Experiment gives RbAuBr4 (P21/c) a volume of 33.87 Å³/atom (diffraction). According to r²SCAN+rVV10, RbAuBr4 (P21/c) has a volume of 32.6 Å³ per atom.

At the r²SCAN+rVV10, from the Fermi surface level, Y2Ru2I (P63/mmc) shows a mean plasma frequency of 2.17 eV.

At the r²SCAN+rVV10 level, KSnSeCl (Pmn21) shows a net moment of 0.00 μB per atom.

According to HSE06 hybrid DFT, rhombohedral BiAlO3 (R3c) has a calculated band gap of 4.14 eV.

At the HSE06 hybrid DFT level, La2ThO5 (R-3m) shows a calculated least direct gap of 5.69 eV.

At the r2SCAN meta-GGA level, Ca3H(BH4)2As (C2) (spin-paired calculation) shows a calculated band gap of 1.93 eV.

At the Boltzmann equation in PET-OMat, on a structure that the potential relaxed and DFT didn't level, Cu5AuV2S8 (P-42m) (temperature: 300) shows a mean lattice thermal conductivity at 300 K by the Boltzmann equation in a learned potential of 2.12 W/(m K), a lattice thermal conductivity in its best direction at 300 K by the Boltzmann equation in a learned potential of 2.67 W/(m K), a lattice thermal conductivity in its worst direction at 300 K by the Boltzmann equation in a learned potential of 1.03 W/(m K), a ratio of the best direction's lattice thermal conductivity to the worst's at 300 K by the Boltzmann equation in a learned potential of 2.61, a mean lattice thermal conductivity with one isotope of each element at 300 K by the Boltzmann equation in a learned potential of 2.14 W/(m K) and a mean width of the phonons, as a share of their frequency, at 300 K by the Boltzmann equation in a learned potential of 4.2 %.

According to r2SCAN meta-GGA, Hf5Ti2C (P-3m1) has an energy of formation of -0.25 eV per atom.

According to HSE06 hybrid DFT, Sr2ZrTeO6 (R-3) has a calculated least direct gap of 2.85 eV.

As measured, Si3N4 (P63/m) has a volume of 10.39 Å³/atom (150 K, diffraction). According to r²SCAN+rVV10, β-Si3N4 (P63/m) has a volume of 10.4 Å³ per atom.

At the r2SCAN meta-GGA level, NaLiNb2O6 (R3) shows a density of 4.54 g/cm³, an energy above competing phases of 17 meV/atom and a cohesive energy of 6.01 eV/atom.

At the r²SCAN+rVV10 level, AlSeCl (P21/m) shows an energy of formation of -1.36 eV per atom.

When NaNbO3 (orthorhombic, Pbcm) is measured, the formation enthalpy is -1287 kJ/mol (298 K). At the r²SCAN+rVV10 level, Q-phase NaNbO3 shows an energy of formation of -2.78 eV per atom.

At the r²SCAN+D3, for the best-conducting or the mean polarisation level, BaN2 (I4/mmm) shows an energy of the lowest plasmon for the best-conducting or the mean polarisation of 3.44 eV.

At the r²SCAN+rVV10 level, Ba2TcO4(CN) (Cm) shows a largest atomic moment of 0.80 μB, a magnetisation of 0.00 T and a lead of parallel spins over the best other order of -150 meV per magnetic atom.

At the r²SCAN+D4 level, SbSCl (Pna21) shows a net moment of 0.00 μB per atom.